Within HSE06, rhombohedral Ti-Pt-Al compound Ti2PtAl3 in R-3m (remark: doubtful: a missing or small moment may come from starting with too little spin, or none) is found to have an average DOS within approximately ±0.2 eV of the Fermi level of 0.539 states/eV per atom.
orthorhombic V3B4 (vanadium boride) in Immm was studied in LDA, where its average DOS within approximately ±0.2 eV of the Fermi level equals 0.395 states/eV per atom.
tetragonal BeCdSe2 (beryllium cadmium selenide) in I-42d was studied in PET-OMAD-S (machine-learned potential), where its formation energy equals -0.67 eV atom⁻¹.
hexagonal Y3AuAl3Ge2 (yttrium gold aluminum germanide) in P-62m was studied in PET-MAD-S 1.6 (machine-learned potential), where its V/N equals 20.2 Å³ per atom.
Within PET-MAD-S 1.6 (machine-learned potential), tetragonal Sr2Ca2Bi2S (strontium calcium bismuth sulfide) in I4/mmm (-4.5% uniaxial strain along [001], other dimensions held) is found to have a frequency of the lowest Γ-point optical mode (negative values denote imaginary frequencies) of 42.90 1/cm.
Within r2SCAN, rhombohedral ordered ScTe0.5S0.5 in R3m (-2% biaxial strain in the (11-20) plane) (remark: doubtful: the average over energy may be far from the value at the Fermi level itself, and can even change the other way) is found to have an average DOS within approximately ±0.2 eV of the Fermi level of 0.185 states/eV per atom.
Within PET-OMat-S (machine-learned potential), In5GaP5As in P3m1 is found to have a GH of 31.25 GPa, a Hill-averaged Young's modulus of 79.49 GPa, an elastic modulus C11 of 104.4 GPa, an elastic modulus C12 of 37.05 GPa, an elastic modulus C13 of 30.48 GPa and an elastic modulus C33 of 117.9 GPa.
GaB3As3Bi in P3m1 was studied in MS1, where its V/N equals 17.5 Å³ per atom.
Ti2Rh in I4/mmm was studied in SG4 (remark: doubtful: the average over energy may be far from the value at the Fermi level itself, and can even change the other way), where its average DOS within approximately ±0.2 eV of the Fermi level equals 0.473 states/eV per atom.
Within PET-OMat-S (machine-learned potential), orthorhombic Ti3Ge (titanium germanide) in Cmcm is found to have a frequency of the lowest Γ-point optical mode (negative values denote imaginary frequencies) of 132.0 1/cm.
tetragonal Zr-Ir-Zn compound ZrIr2Zn in P4/mmm was studied in PET-OMat-S (machine-learned potential), where its frequency of the lowest Γ-point optical mode (negative values denote imaginary frequencies) equals 115.4 1/cm.
trigonal AuSnSb (gold tin antimonide) in P3m1 (at 1.5 GPa) was studied in MS-PBEl, where its theoretical band-gap energy equals 0.00 eV.
tetragonal ScSbSe in I4/mmm was studied in SevenNet-0 (machine-learned potential), where its frequency of the lowest Γ-point optical mode (negative values denote imaginary frequencies) equals -45.03 1/cm.
Within PET-OMAD-S (machine-learned potential), tetragonal Ta-Ti-Ru compound TaTi2Ru3 in P4/mmm (remark: without LO-TO splitting) is found to have a top zone-centre optical mode of 331 1/cm.
Within LDA, Po3Se2S4 in P1 (remark: doubtful: it relaxed to a cell whose proportions differ from the given one's by over 8%) is found to have a K0 of 42 GPa.
Within HSE06, orthorhombic Sr2MnO3 (strontium manganese oxide) in Immm (+1% uniaxial strain along [010]) (remark: doubtful: the k-mesh, or the interpolation on it, may be too coarse) is found to have a net magnetization of 0.61 μ_B/atom.
Within HSE06+D3, monoclinic CuAlTe2 (copper aluminum telluride) in Pm (remark: doubtful) is found to have a frequency of the lowest Γ-point optical mode (negative values denote imaginary frequencies) of 29.10 1/cm.
tetragonal ordered Zn2AsI0.5Br0.5 in I-4 (+1.6% biaxial strain in the (100) plane) was studied in r2SCAN, where its V/N equals 26.4 Å³ per atom.
In experiments on unstrained ScNbO4 (monoclinic wolframite-type, P2/c), the band gap is 4.8 eV (powder, UV-vis diffuse reflectance). monoclinic ScNbO4 (scandium niobium oxide) in C2/m (+1.6% biaxial strain in the (001) plane) was studied in SCAN+rVV10, where its theoretical minimum direct energy gap equals 4.225 eV.
monoclinic Hf-Ag-In compound HfAg2In in P2/m was studied in PBEsol, where its frequency of the lowest Γ-point optical mode (negative values denote imaginary frequencies) equals 28.96 1/cm.
Within PET-MAD-S 1.6 (machine-learned potential), hexagonal YSi2 (+0.8% uniaxial strain along [0001]) is found to have a frequency of the lowest Γ-point optical mode (negative values denote imaginary frequencies) of 154.3 1/cm.
Ag2InGaO4 in Pnnm was studied in B1WC, where its theoretical band-gap energy equals 1.71 eV.
Within PBEsol, tetragonal W-Pt-Rh compound WPtRh in P4/nmm is found to have a K0 of 291 GPa.
rhombohedral ordered In0.5Ga0.5P in R3m was studied in GFN1-xTB (tight binding), where its V/N equals 24.1 Å³ per atom.